Calculated properties

Within hybrid DFT (HSE06), La5AgZn4 (P4/mmm) (remark: doubtful: it includes the strain energy of another functional's geometry) is found to have a formation energy of -0.3 eV atom⁻¹.

Within hybrid DFT (HSE06), Mg2ZnO3 (Cmc21, orthorhombic) is found to have a formation energy of -2.4 eV atom⁻¹.

Within r²SCAN+D3(BJ), PtSSe (Pm) is found to have a formation energy of -0.5 eV atom⁻¹.

Within DFT-PBEsol, Ti2NbZn (I4/mmm, tetragonal) is found to have a formation energy of -0.1 eV atom⁻¹.

CdHgMg4S4Se2 (Pm, monoclinic) was studied in hybrid DFT (HSE06) (remark: doubtful: it includes the strain energy of another functional's geometry), where its formation energy equals -1.2 eV atom⁻¹.

Within rev-vdW-DF2, Pt8Cu (I4/mmm) (remark: doubtful: it includes the strain energy of another functional's geometry) is found to have a formation energy of 0.0 eV atom⁻¹.

Within DFT-PBEsol, Zr3Co2Cu3 (P-62m, hexagonal) is found to have a formation energy of -0.2 eV atom⁻¹.

Within WC, orthorhombic La2CoO4 (remark: doubtful: it includes the strain energy of another functional's geometry) is found to have a formation energy of -2.8 eV atom⁻¹.

Within optB88-vdW, PdBiSe (P213, cubic) is found to have a formation energy of -0.3 eV atom⁻¹.

Within PET-OMat-S (machine-learned potential), La2CuZn4Al3 (P-4m2) is found to have a formation energy of -0.4 eV atom⁻¹.

Ti4IrCo (P4/mmm, tetragonal) was studied in r²SCAN+rVV10 (remark: doubtful: it includes the strain energy of another functional's geometry), where its formation energy equals -0.5 eV atom⁻¹.

A two-dimensional (2D) nanosheet of WMoSSe3 (P21/m, monoclinic) (1 ML) was studied in DFT (LDA) (remark: doubtful: it includes the strain energy of another functional's geometry), where its formation energy equals -0.7 eV atom⁻¹.

PdSn (P63/mmc, hexagonal) was studied in DFT (r2SCAN), where its formation energy equals -0.5 eV atom⁻¹.

Zn4SSe2Te (R3m, rhombohedral) was studied in vdW-DF3-opt2 (remark: doubtful: it includes the strain energy of another functional's geometry), where its formation energy equals -0.6 eV atom⁻¹.

Sc3In2Al3N8 (R3m) was studied in DFT-PBEsol, where its formation energy equals -1.1 eV atom⁻¹.

Ni8In3AuZn4 (Immm, orthorhombic) was studied in DFT-PBEsol, where its formation energy equals -0.2 eV atom⁻¹.

Within hybrid DFT (HSE06), Rb2NaRhBr6 (P-3m1, trigonal) is found to have a formation energy of -1.4 eV atom⁻¹.

Within PET-MAD-S 1.6 (machine-learned potential), TiPtCu4 (F-43m, cubic) is found to have a formation energy of -0.3 eV atom⁻¹.

BeHg4Se5 (I-4, tetragonal) was studied in PET-OMat-S (machine-learned potential), where its formation energy equals -0.3 eV atom⁻¹.

Li2MgNi3H9 (P-3m1, trigonal) was studied in DFT (r2SCAN), where its formation energy equals -0.3 eV atom⁻¹.

ScMoO4F (C2/m) was studied in DFT (r2SCAN), where its formation energy equals -3.0 eV atom⁻¹.

Within DFT (r2SCAN), CsKIn3 (I4/mmm, tetragonal) (remark: doubtful: it includes the strain energy of another functional's geometry) is found to have a formation energy of -0.3 eV atom⁻¹.

HfZrMo2Si2 (Pmn21, orthorhombic) was studied in r²SCAN+SOC (remark: doubtful: it includes the strain energy of another functional's geometry), where its formation energy equals -0.8 eV atom⁻¹.

ZrRu (Cmcm, orthorhombic) was studied in DFT-PBEsol, where its formation energy equals -0.5 eV atom⁻¹. As measured, ZrRu (Pm-3m) has a formation enthalpy of -137 kJ/mol (calorimetry).

Pt2Ni8Ga (C2/m, monoclinic) was studied in hybrid DFT (HSE06) (remark: doubtful: it includes the strain energy of another functional's geometry), where its formation energy equals -0.2 eV atom⁻¹.

Sr4CaCdAl14 (I-42m, tetragonal) was studied in TPSS (remark: doubtful: it includes the strain energy of another functional's geometry), where its formation energy equals -0.2 eV atom⁻¹.

Within PET-OMat-S (machine-learned potential), Li2BaSiSTeSe2 (Cm, monoclinic) is found to have a formation energy of -1.2 eV atom⁻¹.

TiV2NbO8 (Pm, monoclinic) was studied in DFT-PBEsol, where its formation energy equals -2.6 eV atom⁻¹.

Ti6Rh7Al16 (Fm-3m, cubic) was studied in BEEF-vdW, where its formation energy equals -0.7 eV atom⁻¹.

Ir3Rh5Co8 (P3m1) was studied in r²SCAN+rVV10 (remark: doubtful: it includes the strain energy of another functional's geometry), where its formation energy equals 0.1 eV atom⁻¹.

Within DFT (r2SCAN), MnCo3Fe6Ni6 (I4mm, tetragonal) is found to have a formation energy of 0.0 eV atom⁻¹.

GeTiSe3 (R-3) was studied in rVV10, where its formation energy equals -0.6 eV atom⁻¹.